When Cu$_{2}$Ge$_{3}$O$_{8}$ (C2/m) is calculated with GGA-PBEsol (remark: not the ground state), the shear modulus (Hill average) is 72.54 GPa, the Young's modulus (Hill average) is 187.5 GPa, the highest zone-centre vibration of the computed cell is 701.0 cm⁻¹, the Poisson's ratio (Hill average) is 0.293, the longitudinal speed of sound in a polycrystal is 6.516 km/s and the transverse speed of sound in a polycrystal is 3.527 km/s.
When In$_{2}$BaO$_{4}$ (Fd-3m) is calculated with r²SCAN+D3(BJ), the formation energy is -2.15 eV/atom.
We ran GGA-PBEsol on AlInO$_{3}$ (R3m) and found that its bulk modulus is 197 GPa.
We ran EAM (force field) on Ta5Mo3 (P4/mmm) and found that its shear modulus (Hill average) is 80.99 GPa, its Young's modulus (Hill average) is 215.2 GPa, its elastic constant C11 is 289.5 GPa, its elastic constant C12 is 168.8 GPa, its elastic constant C13 is 166.2 GPa and its elastic constant C33 is 304.8 GPa.
When CsCl-type KH (Pm-3m) (+1.2% biaxial strain in the (001) plane) is calculated with PET-OMat-S+D3(BJ) (machine-learned potential) (remark: without LO-TO splitting), the highest zone-center phonon frequency is 428 cm-1.
When SnZrS$_{4}$ (I-4) is calculated with TASK, the mean electron effective mass is 0.68 m_e.
When AlInZr$_{2}$ (I-4m2) is calculated with r²SCAN, the density of states within about 0.2 eV of the Fermi level is 0.498 states/eV per atom, the mean Fermi velocity is 3.307 10⁵ m/s, the Drude plasma energy (mean over directions) is 2.763 eV, the Drude plasma energy (in the basal plane) is 2.521 eV, the Drude plasma energy (along c) is 3.192 eV and the resistivity times mean free path, ρλ (mean over directions) is 28.67 10⁻¹⁶ Ω m².
When GaPS2Se2 (C2) is calculated with HSE, the computed smallest direct gap is 3.009 eV.
We ran TM on BaSb$_{2}$O$_{6}$ (P4/mmm) and found that its formation energy is -1.88 eV/atom.
We ran r²SCAN on orthorhombic ZnGeN$_{2}$ (Pna2$_{1}$) (under uniaxial strain of +1% in the [100] direction) (remark: without LO-TO splitting) and found that its highest zone-center phonon frequency is 782 cm-1. As measured, unstrained ZnGeN2 (Pna21) has a highest zone-centre phonon of 785.9 cm⁻¹ (single crystal, polarized micro-Raman).
We ran TPSS on SnTiBa$_{2}$O$_{6}$ (Fm-3m) and found that its formation energy is -2.76 eV/atom.
When PtNiAl2 (I-4m2) is calculated with MS-PBEl, the density of states within about 0.2 eV of the Fermi level is 0.236 states/eV per atom and the mean Fermi velocity is 7.819 10⁵ m/s.
When Al$_{2}$CuPd (P4/mmm) is calculated with HSE, the bulk modulus is 146 GPa.
When Y$_{2}$SiMoO$_{8}$ (I-4) (+1.2% biaxial strain parallel to (001)) is calculated with HISS+SOC, the computed smallest direct gap is 4.505 eV.
We ran revTPSS on Ba1 P2 Pd2 Sr1 (P-3m1, #164) and found that its formation energy is -0.94 eV/atom.
We ran GGA-PBEsol on ZnMg$_{2}$As$_{2}$ (P3m1) (-0.75% biaxial strain parallel to (0001)) and found that its energy relative to the unstrained cell is 1.065 meV/atom and its mean in-plane stress, positive in tension is -1.096 GPa.
We ran SevenNet-0 (machine-learned potential) on AgLiPtSb (F-43m) and found that its volume is 17.5 Å³/atom.
We ran r²SCAN on Al$_{3}$Ta$_{2}$ (P4/m) and found that its resistivity from phonons at 300 K (in the basal plane) is 26.60 μΩ cm, its resistivity from phonons at 300 K (along c) is 21.32 μΩ cm, its electron-phonon coupling constant λ is 0.427 and its electrons' mean free path at 300 K is 6.213 nm.
When ZnPbCdMgSe$_{4}$ (I-4) is calculated with rSCAN (remark: doubtful: it includes the strain energy of another functional's geometry), the formation energy is -0.84 eV/atom.
We ran r²SCAN+SOC on Al$_{3}$AgZr$_{2}$ (R-3m) and found that its density of states within about 0.2 eV of the Fermi level is 0.762 states/eV per atom.
When Zr$_{3}$MgAs (Pm-3m) is calculated with GGA-PBEsol, the lowest optical phonon at the zone centre (negative if imaginary) is -69.39 cm⁻¹.
We ran PBEsol+D3(BJ) on InAlAgLa (F-43m) (in the unit cell of LaAgZnIn) and found that its computed band gap is 0.00 eV.
We ran HSE on Ag$_{3}$AsSe$_{4}$ (P-43m) (-2.4% biaxial strain parallel to (111)) (remark: doubtful) and found that its computed band gap is 0.37 eV.
When tetragonal zircon BiVO4 (I41/amd) is calculated with HSE, the computed band gap is 3.72 eV.
When AlInO2 (I4mm) is calculated with GGA-PBEsol, the static dielectric constant is 10.0.
We ran rVV10 on MoSnS$_{4}$ (Amm2) and found that its density of states within about 0.2 eV of the Fermi level is 0.469 states/eV per atom.
We ran AM05 on MoMgSrBaO$_{6}$ (F-43m) (remark: doubtful: it includes the strain energy of another functional's geometry) and found that its energy of mixing from Ba2MgMoO6 and Sr2MgMoO6 in the Fm-3m structure is 5.061 meV/atom.
When InSi$_{5}$ (P4/mmm) (in the unit cell of InAl$_{5}$) is calculated with LAK, the density of states within about 0.2 eV of the Fermi level is 0.428 states/eV per atom.
We ran WC on ZrCdCu$_{2}$S$_{2}$Se$_{2}$ (Fmm2) (remark: doubtful) and found that its hole mass (harmonic mean over directions) is 1.054 m_e.
When beta-SnTe is calculated with WC, the volume is 31.6 Å³/atom. Experiment gives it a volume of 31.45 Å³/atom (diffraction).
We ran HSE on TlScF6 (R-3) (at 5 GPa) and found that its lowest optical phonon at the zone centre (negative if imaginary) is 89.02 cm⁻¹.
We ran r²SCAN+D3(BJ)-ATM on Ba$_{4}$SSe$_{3}$ (Pmmm) and found that its static dielectric constant is 12.5.